* WRuO₄(100) [P4̄2₁m], 7.1 Å film: PBEsol (remark: doubtful: the gap is so narrow that the bands may be crossed or inverted) calculated band gap 0.0 eV
* beta-Si₃N₄(0001) [P6₃/m], 4.4 Å film: PBEsol electron affinity 4.6 eV; vs expt.: Si3N4 (amorphous): electron affinity 2 eV
* GaP, (0001) film, about 13 Å thick, with In for the outermost Ga: PBE work function 4.8 eV
* CaPbTe₂ [R3̄m]: PBE electron effective mass 0.19 electron masses
* Nb4CN3 [P-3m1], neutral C vacancy, 32-atom cell: PBEsol density of states within about 0.4 eV of the Fermi level 0.327 states/eV per atom
* NbVO₅(010) [Cm], 5.6 Å film: HSE06 electron affinity 4.5 eV
* AuCuSn8 [C222], (010) surface, 5.9 Å film: PBE (remark: doubtful) density of states within about 0.2 eV of the Fermi level 0.442 states/eV per atom
* NiAgAl2 [C2/m]: PET-OMat-S (machine-learned potential) volume 15 Å³ per atom
* diamond (C), (111)-oriented surface, 14.4 Å film, hydrogen-capped: r2SCAN calculated band gap 3.1 eV; vs expt.: bulk C (diamond, Fd-3m): band gap 5.5 eV (300 K)
* In2GaP3 [P3m1], neutral Ga-on-In antisite (site 1 of 4), 36-atom cell: r2SCAN mean outward shift of the defect site's first shell of neighbours -0.141 Å, largest shift of a host atom 0.172 Å
* γ-Ca₃P₂O₈: PBEsol mean electronic relative permittivity 3.277, long-wavelength refractive index (mean over directions) 1.810, birefringence (extraordinary less ordinary index) 0.023; vs expt.: refractive index 1.706 (at 589 nm, along c, immersion method); Ca3P2O8 (α, P21/c): size of the birefringence 0.003
* Ga₄Se₃S [Cm], sheet, 1 layer: revTPSS (remark: doubtful) electron affinity 3.6 eV
* HfGeO4 [Cmmm], neutral Ge vacancy, 24-atom cell: PBE net spin moment of the cell 4 μB, largest spin moment on one atom 0.824 μB
* TaMoS₄ [P6̄m2], S-site Cl (Cl_{S}) (next to 3 Mo), 6.25% Cl: PBE+D3(BJ) lattice constant a 3.228 Å, lattice constant c 11.89 Å, mean distance from the doped site to its 3 nearest neighbours 2.480 Å, change in volume per atom -0.852 %
* InAlAsSb [R3m], (11-20) surface, 6.5 Å film: PBE electron affinity 4.7 eV
* β-cristobalite SiO₂ [I4̄2d], O-site H (H_{O}), 1 in 16: SevenNet-0 (machine-learned potential) substitution energy 6.1 eV